Calculated properties

Task: estimate the hybrid DFT (HSE06) result for Fe3GeO4 (space group I-42m) (on the lattice of Cu3GeO4).
Answer: electronic DOS in a window of about ±0.2 eV centered on the Fermi energy 0.220 states/eV per atom, spin polarization near the Fermi level -75.47 % and maximum spin magnetic moment on a single atom 3.319 Bohr magnetons

Q: What does BEEF-vdW give for monoclinic La2Fe2CSi2 (space group C2/m)?
A: The electronic DOS in a window of about ±0.2 eV centered on the Fermi energy is 0.496 states/eV per atom.

Q: What does DFT (PBEsol) give for Co3CuAl4 (space group P4/mmm) (+2.4% uniaxial strain along [100], other dimensions held)?
A: The electronic DOS in a window of about ±0.2 eV centered on the Fermi energy is 0.445 states/eV per atom, the strain-induced change in total energy is 5.679 meV per atom and the uniaxial stress (+ tensile, − compressive) is 6.076 GPa.

Task: estimate the MS1 result for tetragonal HfPt2NiGe2 (space group P-4m2).
Answer: electronic DOS in a window of about ±0.2 eV centered on the Fermi energy 0.534 states/eV per atom

Q: What does PBEsol+SOC give for TiMo (space group Fd-3m)?
A: The electronic DOS in a window of about ±0.2 eV centered on the Fermi energy is 1.613 states/eV per atom.

Task: estimate the DFT (PBEsol) result for tetragonal CeMnFeGe2 (space group I-4m2) (remark: doubtful: the average over energy may be far from the value at the Fermi level itself, and can even change the other way).
Answer: electronic DOS in a window of about ±0.2 eV centered on the Fermi energy 1.388 states/eV per atom and spin polarization near the Fermi level -5.35 %

Q: What does DFT (r2SCAN) give for tetragonal ordered Mg0.8Hg0.2Se (space group I4/mmm)?
A: The electronic DOS in a window of about ±0.2 eV centered on the Fermi energy is 0.071 states/eV per atom.

Task: estimate the DFT (r2SCAN) result for Zr5W4 (space group I4/mmm).
Answer: electronic DOS in a window of about ±0.2 eV centered on the Fermi energy 1.085 states/eV per atom

Q: What does DFT (LDA) give for hexagonal FeCd2Al3Ga3 (space group P-62m)?
A: The electronic DOS in a window of about ±0.2 eV centered on the Fermi energy is 0.530 states/eV per atom, the spin polarization near the Fermi level is -5.27 % and the maximum spin magnetic moment on a single atom is 0.298 Bohr magnetons.

Q: What does DFT (r2SCAN) give for Mn4FeNi3 (space group Pmmm) (+2% uniaxial strain along [010])?
A: The electronic DOS in a window of about ±0.2 eV centered on the Fermi energy is 0.392 states/eV per atom, the spin polarization near the Fermi level is -6.25 % and the maximum spin magnetic moment on a single atom is 3.688 Bohr magnetons.

Task: estimate the hybrid DFT (HSE06) result for tetragonal Mn2Ni2Au (space group P4/mbm).
Answer: electronic DOS in a window of about ±0.2 eV centered on the Fermi energy 0.370 states/eV per atom, spin polarization near the Fermi level -36.75 % and maximum spin magnetic moment on a single atom 3.965 Bohr magnetons

Task: estimate the hybrid DFT (HSE06) result for MgLa2CoAu (space group P4/mmm).
Answer: electronic DOS in a window of about ±0.2 eV centered on the Fermi energy 0.414 states/eV per atom

Task: estimate the DFT (LDA) result for monoclinic VNbCN (space group C2/m) (at 12 GPa).
Answer: electronic DOS in a window of about ±0.2 eV centered on the Fermi energy 0.385 states/eV per atom

Task: estimate the HISS+SOC result for orthorhombic ordered TaGa0.75Al0.25 (space group Pmm2) ([001] axis strained uniaxially by +1%).
Answer: electronic DOS in a window of about ±0.2 eV centered on the Fermi energy 0.152 states/eV per atom, strain-induced change in total energy 1.311 meV per atom and uniaxial stress (+ tensile, − compressive) 2.347 GPa

Q: What does DFT (PBEsol) give for tetragonal V5Pd2 (space group I4/mmm)?
A: The electronic DOS in a window of about ±0.2 eV centered on the Fermi energy is 1.000 states/eV per atom.

Q: What does DFT (r2SCAN) give for trigonal Ta2Mo3C2N3 (space group P3m1)?
A: The electronic DOS in a window of about ±0.2 eV centered on the Fermi energy is 0.191 states/eV per atom.

Q: What does MS-PBEl give for rhombohedral ZrNb3Ru (space group R3m)?
A: The electronic DOS in a window of about ±0.2 eV centered on the Fermi energy is 0.912 states/eV per atom.

Q: What does DFT (r2SCAN) give for HfPdAg (space group I4mm)?
A: The electronic DOS in a window of about ±0.2 eV centered on the Fermi energy is 0.342 states/eV per atom and the mean magnitude of the group velocity on the Fermi surface is 5.674 10⁵ m/s.

Q: What does DFT (r2SCAN) give for cubic Zn4GeSb3 (space group Pm-3m) (remark: doubtful)?
A: The electronic DOS in a window of about ±0.2 eV centered on the Fermi energy is 0.423 states/eV per atom.

Q: What does rev-vdW-DF2 give for triclinic Li2IrBr2Cl4 (space group P-1) (+2% biaxial strain in (001), no Poisson relaxation)?
A: The electronic DOS in a window of about ±0.2 eV centered on the Fermi energy is 0.820 states/eV per atom, the strain-induced change in total energy is 2.744 meV per atom and the ⟨σ∥⟩ (tension positive) is 1.129 GPa.

Q: What does rev-vdW-DF2 give for tetragonal Ni2Cu2Al3 (space group I4mm) (biaxially strained by +2.4% in the (001) plane)?
A: The electronic DOS in a window of about ±0.2 eV centered on the Fermi energy is 0.333 states/eV per atom.

Task: estimate the GAM result for ZrFeRu4 (space group F-43m) (on the lattice of ZrFeCo4).
Answer: electronic DOS in a window of about ±0.2 eV centered on the Fermi energy 0.920 states/eV per atom, spin polarization near the Fermi level -11.44 % and maximum spin magnetic moment on a single atom 3.146 Bohr magnetons

Q: What does DFT (PBEsol) give for trigonal TiWN2 (space group P3m1) ([1-100] axis strained uniaxially by -0.8%)?
A: The electronic DOS in a window of about ±0.2 eV centered on the Fermi energy is 0.608 states/eV per atom, the strain-induced change in total energy is 0.421 meV per atom and the uniaxial stress (+ tensile, − compressive) is -1.286 GPa.

Q: What does DFT (r2SCAN) give for rhombohedral Nb5V2 (space group R-3m)?
A: The electronic DOS in a window of about ±0.2 eV centered on the Fermi energy is 1.453 states/eV per atom.

Q: What does SCAN give for In2Cu2BiSb (space group P-4m2) (at 4 GPa) (remark: doubtful: the k-mesh, or the interpolation on it, may be too coarse)?
A: The electronic DOS in a window of about ±0.2 eV centered on the Fermi energy is 0.455 states/eV per atom.

Task: estimate the GAM result for TaPt2Se3Te3 (space group Cm) (at 4 GPa) (remark: doubtful: the average over energy may be far from the value at the Fermi level itself, and can even change the other way).
Answer: electronic DOS in a window of about ±0.2 eV centered on the Fermi energy 0.505 states/eV per atom

Q: What does optB88-vdW give for tetragonal Hf3Ge2 (space group P4/mbm)?
A: The electronic DOS in a window of about ±0.2 eV centered on the Fermi energy is 0.735 states/eV per atom.

Q: What does PBEsol+SOC give for cubic NpFe2 (space group Fd-3m) (remark: doubtful)?
A: The electronic DOS in a window of about ±0.2 eV centered on the Fermi energy is 2.397 states/eV per atom and the maximum spin magnetic moment on a single atom is 0.005 Bohr magnetons.
Experimentally, it has an ordered moment of 1.05 μB (powder, for Fe, 5 K, polarized neutron diffraction in high field).

Task: estimate the HLE17 result for tetragonal CaNiSn (space group P4/nmm) ([001] axis strained uniaxially by +2%).
Answer: electronic DOS in a window of about ±0.2 eV centered on the Fermi energy 0.732 states/eV per atom

Task: estimate the r²SCAN+D3(BJ) result for monoclinic Sn2TiTe6 (space group C2/m).
Answer: electronic DOS in a window of about ±0.2 eV centered on the Fermi energy 0.567 states/eV per atom

Q: What does MGGAC give for Y2Ga2Se (space group R-3m) (+1.5% biaxial strain in the (0001) plane)?
A: The electronic DOS in a window of about ±0.2 eV centered on the Fermi energy is 0.207 states/eV per atom.

Q: What does DFT (LDA) give for AgCu2AlTe4 (space group I-42m)?
A: The electronic DOS in a window of about ±0.2 eV centered on the Fermi energy is 0.607 states/eV per atom.